rhombohedral ordered Ba0.5Sr0.5Te (space group No. 166) / PET-MAD-S 1.6 (machine-learned potential) / volume: 40.5 Å³/atom
chalcopyrite silver indium telluride / LDA / volume: 32.0 Å³/atom; vs measured: volume = 33.02 Å³/atom (diffraction)
rhombohedral CsScSeTe (space group No. 160) / PET-MAD-S 1.6 (machine-learned potential) / formation energy: -1.65 eV/atom
monoclinic K2PbTe4Zr (space group No. 10) / PBEsol / lowest optical phonon at the zone centre (negative if imaginary): 35.15 cm⁻¹
orthorhombic Al3GaGe2Rb4Si2 (space group No. 44) / PET-MAD-S 1.6 (machine-learned potential) / shear modulus (Hill average): 24.24 GPa / Young's modulus (Hill average): 58.65 GPa / highest zone-centre vibration of the computed cell: 433.9 cm⁻¹ / energy of mixing from Rb2Ga2SiGe and Rb2Al2SiGe in the P-6m2 structure: 2.549 meV/atom / Poisson's ratio (Hill average): 0.210 / longitudinal speed of sound in a polycrystal: 4.555 km/s
rhombohedral AgBaCuZn (space group No. 160) / AM05 / volume: 23.2 Å³/atom
Sc2NbVO7 (space group Cm) / TPSS (remark: doubtful: it includes the strain energy of another functional's geometry) / formation energy: -2.92 eV/atom
monoclinic Al3As2GaPSb (space group No. 8) / GFN1-xTB (tight binding) / lowest optical phonon at the zone centre (negative if imaginary): 44.54 cm⁻¹
orthorhombic silver(III) oxide (Ag2O3) (space group No. 43), -1.5% axial strain in the [001] direction / r2SCAN (remark: without LO-TO splitting) / highest zone-center phonon frequency: 579 cm-1
Mo2Al3 (space group Fdd2) / HISS+SOC / calculated band gap: 0.00 eV
rhombohedral IrRu3Sc2 (space group No. 166) / HSE06 / volume: 16.1 Å³/atom
cubic perovskite CsHgF3 (space group Pm-3m), -1.2% biaxial strain in the (111) plane / LDA / energy relative to the unstrained cell: 1.150 meV/atom / mean in-plane stress, positive in tension: -0.732 GPa
hexagonal C2GaHf4In (space group No. 187) / PBEsol (remark: without LO-TO splitting) / highest zone-center phonon frequency: 613 cm-1
ScSbSe3 (space group P21/m), +2% uniaxial strain along [100] / rVV10 (remark: without LO-TO splitting) / highest zone-center phonon frequency: 246 cm-1
orthorhombic AgRu3Si4Yb2 (space group No. 21) / r2SCAN / density: 8.564 g/cm³ / mean distance to the nearest neighbour: 2.505 Å / lattice constant a: 5.824 Å / lattice constant b: 9.944 Å / lattice constant c: 5.823 Å / mean distance from Ru to its 4 nearest neighbours: 2.377 Å
trigonal bismuth selenide (Bi2Se3) (space group No. 164) / optB88-vdW / calculated smallest direct gap: 0.464 eV; vs measured: Bi2Se3 (tetradymite, R-3m): band gap = 0.27 eV (298 K)
BaAg2Ge3 (space group P6/mmm) / r2SCAN / volume: 22.3 Å³/atom
tetragonal RuZn2 (space group No. 123) / PBEsol (remark: doubtful) / density of states within about 0.2 eV of the Fermi level: 0.648 states/eV per atom / mean Fermi velocity: 3.607 10⁵ m/s
KNaGa2Si2 (space group P4mm), on the lattice of KNaAl2Si2 / HSE06 / calculated band gap: 0.00 eV
orthorhombic lutetium tantalate (LuTaO4) (space group No. 36) / PBEsol / formation energy: -3.22 eV/atom
MnF3 (space group Pm-3m) / PBEsol+SOC / largest spin moment on one atom: 3.706 μB / largest orbital moment on one atom, in size: 0.018 μB; vs measured: MnF3 (monoclinic, C2/c): ordered moment = 4 μB (for Mn, neutron diffraction)
orthorhombic BeSeTe3Zn3 (space group No. 38) / r2SCAN / mean electronic relative permittivity: 7.269 / long-wavelength refractive index (mean over directions): 2.696
orthorhombic Mo2PtTi (space group No. 40) / HSE06 / density of states within about 0.2 eV of the Fermi level: 0.648 states/eV per atom
orthorhombic CuNiSc (space group No. 74) / r2SCAN / density: 6.599 g/cm³ / mean distance to the nearest neighbour: 2.587 Å / lattice constant a: 4.871 Å / lattice constant b: 4.990 Å / lattice constant c: 6.924 Å / mean distance from the Sc site to its 16 nearest neighbours: 2.916 Å